DFT results

crystal & symmetry & system & observed & theory & remark & ΔH$_{f}$ [eV/atom] \\
\hline
ordered CuAl$_{0.5}$In$_{0.5}$Br$_{4}$ & No. 5 & superlattice period 2 + 2 & - & revTPSS & doubtful: it includes the strain energy of another functional's geometry & -0.77 \\
HfNi$_{2}$Si$_{2}$ & No. 139 & - & - & RPA@r2SCAN & - & -0.65 \\
LaAuIn$_{3}$ & No. 107 & - & - & DFT (PBEsol) & - & -0.52 \\
MgCdHg2Se4 & Pmm2 & - & - & vdW-DF-C09 & doubtful: it includes the strain energy of another functional's geometry & -0.54 \\
ordered IrSnSe$_{0.5}$S$_{0.5}$ & No. 2 & superlattice period 4 + 4 & - & HSE06 hybrid DFT & - & -0.54 \\
V$_{2}$FeRu & No. 51 & superlattice period 2 + 2 & - & r2SCAN meta-GGA & doubtful: it includes the strain energy of another functional's geometry & -0.17 \\
MgHf$_{2}$C & No. 166 & - & - & PET-MAD-S 1.6 (machine-learned potential) & - & -0.58 \\
CoPdB2 & P21/c & 2 + 2 superlattice & - & DFT (PBEsol) & - & -0.16 \\
rock-salt MgSe & Fm-3m & - & formation enthalpy -293 kJ/mol (powder, tabulated experimental enthalpy) & rSCAN & - & -1.46 \\
CrRu$_{2}$ZnGa & No. 123 & superlattice period 1 + 1 & - & DFT (PBEsol) & - & -0.06 \\
Ti4CrWAl4 & P4/m & - & - & PET-OMat-S (machine-learned potential) & - & -0.14 \\
NiAs-type aluminum arsenide & - & - & AlAs (F-43m): formation enthalpy -116.32 kJ/mol (298.15 K) & OFR2 & - & -0.29 \\
V$_{3}$Mo$_{3}$Si$_{2}$ & No. 148 & superlattice period 2 + 2 & - & DFT-LDA & doubtful: it includes the strain energy of another functional's geometry & -0.51 \\
Pd6CuAuIn2 & C2 & 1 + 1 superlattice & - & r2SCAN-L & doubtful: it includes the strain energy of another functional's geometry & -0.35 \\
YNi$_{2}$Ge$_{2}$ & No. 129 & - & - & HSE06 hybrid DFT & - & -0.75 \\
MoGeO2 & R-3m & - & - & DFT (PBEsol) & - & -1.36 \\
Co$_{6}$Al$_{5}$Ge & No. 65 & - & - & MACE-MPA-0 (machine-learned potential) & - & -0.54 \\
Au$_{2}$Al & No. 62 & - & Au2Al (γ): formation enthalpy -104.7 kJ/mol & r2SCAN meta-GGA & - & -0.32 \\
ordered Sr$_{1.5}$Ca$_{1.5}$Zn & No. 47 & superlattice period 1 + 1 & - & BEEF-vdW & doubtful: it includes the strain energy of another functional's geometry & -0.11 \\
CsGdSeS & No. 13 & superlattice period 2 + 2 & - & MACE-MPA-0+D3(BJ) (machine-learned potential) & - & -1.89 \\
Hf4V & C2/m & - & - & r2SCAN meta-GGA & - & 0.08 \\
TiCu$_{2}$ & No. 191 & - & - & DFT (PBEsol) & - & -0.12 \\
HgGeBiSb & I212121 & 1 + 1 superlattice & - & OFR2 & doubtful: it includes the strain energy of another functional's geometry & 0.15 \\
Nb$_{4}$FeCu & No. 125 & superlattice period 1 + 1 & - & SevenNet-l3i5 (machine-learned potential) & - & 0.01 \\
MnCoFe$_{2}$Al$_{8}$ & No. 123 & superlattice period 1 + 1 & - & PET-OMat-S (machine-learned potential) & - & -0.35 \\
MgPb$_{2}$SnSe$_{2}$S$_{2}$ & No. 11 & superlattice period 2 + 2 & - & SCAN+rVV10 & doubtful: it includes the strain energy of another functional's geometry & -0.76 \\
ZnGeP$_{2}$ (zinc germanium phosphide) & No. 160 & - & ZnGeP2 (I-42d): formation enthalpy -96.7 kJ/mol & BEEF-vdW & doubtful: it includes the strain energy of another functional's geometry & -0.13 \\
Bi2VSbO8 & I-4 & 1 + 1 superlattice & - & WC & doubtful: it includes the strain energy of another functional's geometry & -1.58 \\
CdBr$_{2}$ (cadmium bromide) & - & 2D slab & - & PET-MAD-S 1.6 (machine-learned potential) & doubtful: it includes the strain energy of another functional's geometry & -1.16 \\
MoRuSi & Pnma & - & - & PET-MAD-S 1.6 (machine-learned potential) & - & -0.37 \\
ordered Cr$_{4}$In$_{0.5}$Ga$_{0.5}$ & No. 83 & superlattice period 1 + 1 & - & r2SCAN meta-GGA & not the ground state; doubtful & 0.35 \\
HfFeIr$_{2}$Co$_{2}$Ga$_{2}$ & No. 115 & - & - & DFT (PBEsol) & - & -0.43 \\